DFT results

compound & symmetry & system & method & volume [Å3/atom] & lab value \\
\hline
GaAl$_3$N$_3$As & Pm, monoclinic & - & DFT (PBEsol) & 13 & - \\
CaPtCuGe$_2$ & I$\bar{4}$m2, tetragonal & - & DFT-LDA & 17 & - \\
La$_2$CoRhSi$_6$ & Amm2, orthorhombic & - & r2SCAN+rVV10 & 17 & - \\
MgPb$_2$I$_6$ & C2/m, monoclinic & uniaxial strain ε = +1.5% along [010] & rVV10 & 41 & - \\
LiLaS$_2$ & R$\bar{3}$m, rhombohedral & - & r2SCAN meta-GGA & 23 & - \\
Na$_2$LiSb & P6$_3$/mmc, hexagonal & - & vdW-DF3-opt1 & 25 & - \\
Rh$_2$AuAl & P4/mmm, tetragonal & - & WC & 15 & - \\
BaSr$_2$MgSi$_2$O$_8$ & P$\bar{3}$m1, trigonal & - & PBEsol+U & 13 & - \\
Cu$_2$ZnPbSe$_4$ & I$\bar{4}$, tetragonal & - & DFT (PBEsol) & 23 & - \\
RbO$_2$Cl & Cmcm, orthorhombic & biaxial ε$_∥$ = -1%, (001) plane & DFT-LDA & 18 & - \\
ordered Ge$_{0.625}$Si$_{0.375}$ & Pm, monoclinic & - & HSE06 hybrid DFT & 22 & - \\
infinite-layer CaCuO$_2$ & - & - & DFT (PBEsol) & 12 & - \\
Ga2AsPSe6Te2 & P1 & - & DFT (PBEsol) & 27 & - \\
bcc Mo & - & uniaxial strain ε = -1% along [110] & DFT (PBEsol) & 15 & unstrained Mo (Im-3m): volume = 15.58 Å³/atom (diffraction) \\
ordered In$_{0.25}$Ga$_{0.75}$P & P3m1, trigonal & - & GFN1-xTB (tight binding) & 23 & - \\
Zr$_2$Ni$_2$Sn & Cmmm, orthorhombic & biaxial ε$_∥$ = -0.75%, (010) plane & DFT (PBEsol) & 17 & unstrained Zr2Ni2Sn (P4/mbm): volume = 17.05 Å³/atom (diffraction) \\
gurimite (Ba$_3$V$_2$O$_8$) & - & under 4 GPa & DFT-LDA & 14 & Ba3V2O8 (R-3m) at ambient pressure: volume = 15.79 Å³/atom (diffraction) \\
WPd$_4$ & I4/mmm, tetragonal & - & DFT (PBEsol) & 15 & - \\
La$_2$PdCu & Amm2, orthorhombic & - & r2SCAN+rVV10 & 25 & - \\
GeS2Zn & R3m, rhombohedral & - & rev-vdW-DF2 & 21 & - \\
Ca$_3$NbVO$_8$ & Cm, monoclinic & - & r2SCAN0 & 14 & - \\
SrAl$_2$C$_2$ & P$\bar{3}$m1, trigonal & biaxial ε$_∥$ = +1.6%, (0001) plane & DFT-LDA & 14 & - \\
Sc$_2$GaP & Cmcm, orthorhombic & - & DFT (PBEsol) & 19 & - \\
NaIrSeS & Cm & - & HISS+SOC & 19 & - \\